We ran HSE06 on Al₄CO₄ (Cmc2₁) (uniaxial strain ∥ [100]: +0.5%) and found that its lattice parameter a is 5.762 angstrom, its unit-cell edge length b is 8.534 angstrom, its lattice constant c is 9.082 angstrom, its ρ is 2.736 g/cm3, its average nearest-neighbor distance is 1.801 angstrom and its distance from carbon to the closest atom in its first coordination shell is 1.901 angstrom. As measured, Al4CO4 (Cmc21) has a = 5.76, b = 8.537, c = 9.121 Å (diffraction, on the paper's own axes).

We ran r2SCAN+rVV10 on PbBi2S4 (R-3m) (-3% biaxial strain in the (0001) plane) and found that its lattice parameter a is 3.942 angstrom, its lattice constant c is 39.65 angstrom, its ρ is 7.036 g/cm3, its average nearest-neighbor distance is 2.800 angstrom, its distance from sulfur to the closest atom in its first coordination shell is 2.707 angstrom and its maximum first-shell S–neighbour separation r_max is 2.961 angstrom. In the lab, unstrained PbBi2S4 (galenobismutite, Pnma) shows a density of 7.04 g/cm³.

When Ca₂Ga₂O₅ (Ima2) (uniaxial strain ∥ [010]: -2.4%) is calculated with r²SCAN, the lattice parameter a is 14.82 angstrom, the unit-cell edge length b is 5.455 angstrom, the lattice constant c is 5.379 angstrom, the ρ is 4.577 g/cm3, the average nearest-neighbor distance is 1.970 angstrom and the distance from gallium to the closest atom in its first coordination shell is 1.825 angstrom.

We ran GGA-PBEsol on CoAg (R-3m) ((0001) biaxial strain, ε = +0.8%) and found that its lattice parameter a is 2.692 angstrom, its lattice constant c is 13.24 angstrom, its ρ is 10.00 g/cm3, its average nearest-neighbor distance is 2.692 angstrom, its distance from cobalt to the closest atom in its first coordination shell is 2.692 angstrom and its maximum first-shell Co–neighbour separation r_max is 2.699 angstrom.

We ran r²SCAN on AuSbSe (C2/m) (under 2 GPa) and found that its lattice parameter a is 11.72 angstrom, its unit-cell edge length b is 3.912 angstrom, its lattice constant c is 6.736 angstrom, its ρ is 8.849 g/cm3, its average nearest-neighbor distance is 2.601 angstrom and its distance from antimony to the closest atom in its first coordination shell is 2.648 angstrom.

We ran r²SCAN on Ta₃Pt (Cmmm) (under 8 GPa) and found that its lattice parameter a is 3.552 angstrom, its unit-cell edge length b is 4.323 angstrom, its lattice constant c is 8.677 angstrom, its ρ is 18.39 g/cm3, its average nearest-neighbor distance is 2.744 angstrom and its average nearest-neighbor distance at the 14-coordinate Pt site is 2.941 angstrom.

When D022 VNi3 (I4/mmm) is calculated with r²SCAN, the lattice parameter a is 3.492 angstrom, the lattice constant c is 7.137 angstrom, the ρ is 8.662 g/cm3 and the average nearest-neighbor distance is 2.469 angstrom. When it is measured, a = 3.542, c = 7.173 Å (D022).

When Ca₄AgO₅ (I4/m) is calculated with r²SCAN, the lattice parameter a is 7.586 angstrom, the lattice constant c is 4.729 angstrom, the ρ is 4.249 g/cm3 and the average nearest-neighbor distance is 2.365 angstrom.

We ran r2SCAN+D3(BJ) on C3H6N10Se3 (P1) (at 2 GPa) and found that its lattice parameter a is 3.929 angstrom, its unit-cell edge length b is 7.343 angstrom, its lattice constant c is 8.563 angstrom, its ρ is 2.913 g/cm3, its average nearest-neighbor distance is 1.308 angstrom and its average first-shell bond length around the Se site is 1.911 angstrom.

We ran r²SCAN on AlGeP (P3m1) and found that its lattice parameter a is 3.917 angstrom, its lattice constant c is 9.633 angstrom, its ρ is 3.388 g/cm3 and its average nearest-neighbor distance is 2.378 angstrom.

We ran r²SCAN on ordered Sn₀.₅Ge₀.₁₂₅Si₀.₃₇₅ (Cm) ((001) biaxial strain, ε = -0.8%) and found that its lattice parameter a is 14.04 angstrom, its unit-cell edge length b is 4.225 angstrom, its lattice constant c is 7.441 angstrom, its ρ is 4.822 g/cm3, its average nearest-neighbor distance is 2.494 angstrom and its distance from silicon to the closest atom in its first coordination shell is 2.347 angstrom.

We ran GGA-PBEsol on ordered Sr₀.₂Ca₀.₈Ag (P4/mmm) and found that its lattice parameter a is 3.706 angstrom, its lattice constant c is 18.20 angstrom, its ρ is 5.232 g/cm3 and its average nearest-neighbor distance is 3.164 angstrom.